DFT results

Q: What does r2SCAN give for tetragonal Mo$_{2}$O$_{5}$ (molybdenum(V) oxide) (I4$_{1}$/amd)?
A: The formation energy is -2.0 eV/atom.

Q: What does r2SCAN give for orthorhombic Cs$_{2}$RuO$_{4}$ (caesium ruthenate) (Pnma)?
A: The density is 4.51 g/cm³, the energy above competing phases is -60 meV/atom and the cohesive energy is 4.22 eV/atom.

Task: estimate the r2SCAN result for rhombohedral Mg2 S8 Sc1 Ti3 (R$\bar{3}$m) (remark: the magnetic order is undecided).
Answer: largest atomic moment 0.79 μB, magnetisation 0.00 T, size of the spin polarisation at Fermi level 0.00 % and lead of parallel spins over the best other order -2 meV per magnetic atom

Q: What does r2SCAN give for Ag3ZnFe3F14 (R-3m)?
A: The formation energy is -2.2 eV/atom.

Task: estimate the r2SCAN result for orthorhombic KF (potassium fluoride) (Amm2).
Answer: volume 29 Å³/atom
When KF (Fm-3m) is measured, the volume is 19.11 Å³/atom (diffraction).

Q: What does diffusion Monte Carlo on cohesion (with LDA's fixed nodes, against r2SCAN) give for monoclinic zirconium oxide?
A: The correction by diffusion Monte Carlo to the cohesive energy is 0.14 eV per atom.

Q: What does r2SCAN+rVV10 give for Li2BeGeO4 (Pc)?
A: The volume is 9 Å³/atom.

Q: What does rev-vdW-DF2 give for PtWSe4 (P312)?
A: The formation energy is -0.5 eV/atom.

Q: What does r2SCAN give for monoclinic MnSi$_{2}$ (manganese disilicide) (C2/m)?
A: The largest atomic moment is 0.66 μB, the magnetisation is 0.00 T, the size of the spin polarisation at Fermi level is 0.00 % and the lead of parallel spins over the best other order is -17.5 meV per magnetic atom.

Q: What does r2SCAN+rVV10 give for double perovskite Sr$_{2}$AlSbO$_{6}$?
A: The density is 5.99 g/cm³, the energy above competing phases is -53 meV/atom and the cohesive energy is 5.62 eV/atom.

Task: estimate the r2SCAN+U+rVV10 result for trigonal Cl6 Ni1 Ru1 (P$\bar{3}$1c).
Answer: magnetic moment 0.0 μB/atom

Task: estimate the r2SCAN result for the orthorhombic Ga1 Mn1(100) surface (Pmma).
Answer: surface energy 1.1 J/m2